First-principles data

compound; symmetry; case; lab value; method; remark; result
LaNbO₄; No. 115; cell parameters taken from YNbO₄; LaNbO4 (C2/c): optical gap 4.35 eV (from a fit that allows for excitons, at an unstated temperature, by diffuse reflectance, on a powder); GW (G0W0@PBE); -; theoretical smallest direct gap 2.231 eV
MgZnSi₂O₆; No. 146; -; -; SevenNet-l3i5 (machine-learned potential); -; cell volume per atom 9.2 A^3/atom
Pb3SSe2; C2/m; -; -; r²SCAN+rVV10; -; cell volume per atom 28.0 A^3/atom
BaSeO; No. 9; -; -; DFT (PBEsol); doubtful; direction-averaged hole mass mh (harmonic mean) 1.145 m0
Na₂Cr₆O₁₃; No. 12; -; -; PBE+U; -; "cell length a 14.85 Å; length of lattice vector b 3.795 Å; lattice parameter c 9.062 Å; conventional-cell β 99.00 °"
Pt₃PdZn₄; No. 25; -; -; SevenNet-l3i5 (machine-learned potential); -; cell volume per atom 14.9 A^3/atom
Pd₄SiGe₃; No. 6; at p = 20 GPa; -; DFT-LDA; -; cell volume per atom 13.8 A^3/atom
CuPt-type Ga₂AsSb; -; -; -; DFT-LDA; doubtful; density of electronic states g(E) within roughly 0.2 eV on either side of the Fermi level 0.036 states/eV per atom